Task: estimate the GGA-PBEsol result for monoclinic KAuCl4 (space group P21/c, monoclinic).
Answer: lattice constant a 8.797 Å, cell parameter along the b axis 6.346 Å, c 12.12 Å and β angle of the conventional unit cell 96.06 °
As measured, it has a = 8.619, b = 6.35, c = 12.169 Å (178 K, X-ray diffraction, on the paper's own axes).

Task: estimate the GGA-PBEsol result for Cu substituting for Co in CoAgAl2 (space group I-4m2) (1 in 9).
Answer: lattice constant a 3.674 Å, c 8.115 Å, ⟨d_NN⟩ (dopant site, 12-fold coordination) 2.730 Å and change in cell volume per atom 0.715 %

Q: What does r2SCAN meta-GGA give for an Ag-on-Ru substitution in hexagonal Mg2RuGa (space group P63/mmc, hexagonal) (site fraction 1/8)?
A: The lattice constant a is 4.345 Å, the c is 8.696 Å, the ⟨d_NN⟩ (dopant site, 3-fold coordination) is 2.637 Å and the change in cell volume per atom is 1.502 %.

Q: What does r2SCAN meta-GGA give for tetragonal Pt3AuZn2 (space group P4/mmm, tetragonal)?
A: The lattice constant a is 2.860 Å, the c is 10.92 Å, the ρ is 16.97 g/cm³, the mean nearest-neighbour distance is 2.669 Å and the separation of the closest pair of atoms is 2.622 Å.

Q: What does r2SCAN meta-GGA give for a La-on-Ba substitution in tetragonal Ba4Ca5 (space group I4/mmm, tetragonal) (site fraction 1/12)?
A: The lattice constant a is 12.23 Å, the c is 6.216 Å, the ⟨d_NN⟩ (dopant site, 12-fold coordination) is 4.164 Å and the change in cell volume per atom is -2.579 %.

Q: What does r2SCAN meta-GGA give for orthorhombic Cs4Ag2PBi (space group Amm2, orthorhombic)?
A: The lattice constant a is 6.813 Å, the cell parameter along the b axis is 11.47 Å and the c is 8.174 Å.

Q: What does HSE06 hybrid DFT give for a N-on-O substitution (site 2 of 2) in monoclinic CuAsO4 (space group C2/c, monoclinic) (12.5% N-doped)?
A: The lattice constant a is 7.729 Å, the cell parameter along the b axis is 5.951 Å, the c is 7.323 Å, the ⟨d_NN⟩ (dopant site, 2-fold coordination) is 1.836 Å and the change in cell volume per atom is 0.418 %.

Q: What does GGA-PBEsol give for monoclinic K4H4Se2Mo5O23 (space group C2, monoclinic)?
A: The lattice constant a is 19.54 Å, the cell parameter along the b axis is 10.15 Å, the c is 11.80 Å and the β angle of the conventional unit cell is 108.1 °.